Simulation summary

| compound | symmetry | system | method | remark | result | lab value |
|---|---|---|---|---|---|---|
| Li5HCl4 | I4/mmm | - | PET-MAD-S 1.6 (machine-learned potential) | without LO-TO splitting | highest phonon wavenumber at q = 0 (without LO–TO splitting) 892 cm-1 | - |
| Ni₃Sn₄ | C2/m | - | LDA | doubtful: the average over energy may be far from the value at the Fermi level itself, and can even change the other way | D(E) averaged from about 0.2 eV below to about 0.2 eV above E_F 0.420 states/eV per atom | - |
| MnRuBr₆ | C2/m | - | r2SCAN+rVV10 | - | lattice parameter along the a axis 6.434 Å; unit cell dimension b 11.22 Å; c-axis length 6.407 Å; ρ_calc 4.854 g/cm^3; mean nearest-neighbour distance 2.499 Å; conventional unit-cell parameter β 110.0 ° | - |
| Si-III | - | - | PET-OMAD-S (machine-learned potential) | - | volume 18.0 Å³ per atom | volume 18.26 Å³/atom (diffraction) |
| NaB6C | Amm2 | +3% biaxial strain in the (001) plane, other dimensions held | MACE-MPA-0 (machine-learned potential) | - | E(ε) − E(0) 19.97 meV atom⁻¹; mean in-plane stress σ_∥ (positive = tensile) 12.55 GPa | - |
| ZnAu₂Ga | P6₃/mmc | lattice fixed to that of MgAu₂Ga | WC | - | D(E) averaged from about 0.2 eV below to about 0.2 eV above E_F 0.202 states/eV per atom | - |
| VNb₂S₃Se₃ | P3m1 | - | r2SCAN+rVV10 | doubtful: it includes the strain energy of another functional's geometry | ΔH_f -1.03 eV/atom | - |
| SrW2O6 | P-31m | on the lattice of CaW2O6 | WC | - | D(E) averaged from about 0.2 eV below to about 0.2 eV above E_F 0.884 states/eV per atom | - |
| PbHgSSe | P2/m | - | r²SCAN | - | lattice parameter along the a axis 7.165 Å; unit cell dimension b 4.155 Å; c-axis length 7.168 Å; ρ_calc 8.556 g/cm^3; mean nearest-neighbour distance 2.899 Å; conventional unit-cell parameter β 109.3 ° | - |
| ScCuOTe | R-3m | - | r²SCAN | - | ΔH_f -1.77 eV/atom | - |
| Ga₂Al₆N₄Sb₃As | Cm | +3% uniaxial deformation along [010] | optB88-vdW | - | D(E) averaged from about 0.4 eV below to about 0.4 eV above E_F 0.191 states/eV per atom | - |
| Hf₃Zr₂MnGaSb₂ | Amm2 | AFM, alternating (001) planes | HSE03 | - | net spin moment 0.00 μB/atom | - |
| CoSi₄O₁₀ | P4/ncc | - | vdW-DF2 | - | volume 13.4 Å³ per atom | - |
| BaV₃O₈ | C2/m | -1% biaxial strain parallel to (001) | GGA-PBEsol | - | volume 14.8 Å³ per atom | - |
| V5W2Cr | I4/mmm | at 6 GPa | SevenNet-0 (machine-learned potential) | - | volume 13.4 Å³ per atom | - |
| Tl₂SrZn₂S₄ | C2/m | - | PET-MAD-S 1.6 (machine-learned potential) | - | ΔH_f -1.11 eV/atom | - |
| SrSnHf2O6 | R3 | - | SCAN | - | directionally averaged hole effective mass (harmonic mean) 1.201 m_e | - |
| L21 UNi₂In | - | +3.6% equibiaxial strain in (001), other strain components zero | HSE | - | calculated energy band gap 0.00 eV | unstrained UNi2In (MnCu2Al type, Fm-3m): band gap 0 eV (a metal, no gap) |
| Ir6Pt | C2/m | - | GFN1-xTB (tight binding) | - | G_Hill 79.99 GPa; isotropic Young's modulus in the Voigt–Reuss–Hill (VRH) scheme 211.3 GPa; Poisson's ratio from the Hill-averaged bulk and shear moduli 0.321; longitudinal sound velocity v_l (polycrystalline) 3.854 km/s; polycrystalline shear wave velocity 1.979 km/s; θ_D from elastic constants 263.8 K | - |
| Rb₃MnO₄ | I4̄2m | under an applied pressure of 2 GPa | HSE | - | volume change -5.429 % | - |
| AgAsF4 | P4/mmm | - | HSE | - | electron effective mass 0.51 m_e | - |
| Mn₃PtPd₂ | P4/mmm | - | GGA-PBEsol | not the ground state | calculated energy band gap 0.00 eV | - |
| HgZnSe₂ | Cm | Cm atomic arrangement with 54% mixed pairs | Stillinger-Weber (force field) | - | bulk modulus 59 GPa | - |
| Co₃Sn₂AgIn₂ | R3m | - | LDA | - | calculated energy band gap 0.00 eV | - |